nickel, initial structure: Fmmm; r2SCAN; elastic constant C12: 181.8 GPa; elastic constant C44: 146.3 GPa; largest spin moment on one atom: 0.721 μB; energy relative to the fcc structure: 0.00 meV/atom; Poisson's ratio (Hill average): 0.296; longitudinal speed of sound in a polycrystal: 6.309 km/s; vs expt.: C12 154.9 GPa (single crystal, 300 K), C44 124.2 GPa (fcc), ordered moment 0.6 μB (for Ni, reduced to saturation at 0 K), Poisson's ratio 0.31 (fcc, 298 K), longitudinal speed of sound 6040 m/s (298 K)